Calculations on hexagonal ordered CdW0.5Mo0.5N2 (No. 187) with PET-OMat-S (machine-learned potential) yield a volume per atom of 11.5 Å^3/atom.
Calculations on MoFeIr2 (Pmmm) with AM05 (remark: not the ground state) yield a volume per atom of 13.6 Å^3/atom.
Measurements on unstrained AgGaP2Se6 (P-31c) find a volume of 23.44 Å³/atom (diffraction). Calculations on AgGaP2Se6 (P-31c) (-1% biaxial strain in the (0001) plane) with CHGNet 0.3.0+D3(BJ) (machine-learned potential) yield a volume per atom of 21.6 Å^3/atom.
When C3S8 (P-1) at ambient pressure is measured, the volume is 20.98 Å³/atom (diffraction). With MACE-MPA-0+D3(BJ) (machine-learned potential), we obtain for C3S8 (P-1) (at 2 GPa) a volume per atom of 18.2 Å^3/atom.
Calculations on tetragonal AsCuPdSbSr (No. 129) with DFT (r2SCAN) yield a volume per atom of 21.1 Å^3/atom.
Calculations on Al4B3P3As4 (R3m) with DFT (r2SCAN) yield a volume per atom of 18.0 Å^3/atom.
Calculations on tetragonal N5Sc4Zr (No. 87) with DFT-PBEsol yield a volume per atom of 11.2 Å^3/atom.
With MACE-MPA-0 (machine-learned potential), we obtain for Ti3Mo13 (Amm2) a volume per atom of 15.8 Å^3/atom.
Experimentally, unstrained InPt3 (Pm-3m) has a volume of 15.86 Å³/atom (diffraction). Calculations on tetragonal InPt3 (No. 139) (+2.4% uniaxial strain along [110]) with HSE03 yield a volume per atom of 16.3 Å^3/atom.
In the lab, ZnGeP2 (I-42d) shows a volume of 20.05 Å³/atom (diffraction). Calculations on ZnGeP2 (Pmn21) with AM05 yield a volume per atom of 20.0 Å^3/atom.
With SCAN, we obtain for orthorhombic GeHfPt (No. 62) a volume per atom of 16.3 Å^3/atom.
With GAM, we obtain for rhombohedral ordered PbSe0.5Te0.5 (No. 166) a volume per atom of 35.5 Å^3/atom.
Calculations on tetragonal Pd3Y2Zn (No. 123) (-1% biaxial strain in the (001) plane) with DFT-PBEsol yield a volume per atom of 18.3 Å^3/atom.
Calculations on rhombohedral Se6Sn5 (No. 166) (-1% biaxial strain in the (0001) plane) with r2SCAN+rVV10 yield a volume per atom of 26.4 Å^3/atom.
Calculations on trigonal C4Nb2TaTi (No. 156) with HSEsol+SOC yield a volume per atom of 12.3 Å^3/atom.
Calculations on orthorhombic Mg3Te4Y (No. 65) (+3% biaxial strain in the (001) plane) with PET-MAD-S 1.6 (machine-learned potential) yield a volume per atom of 28.7 Å^3/atom.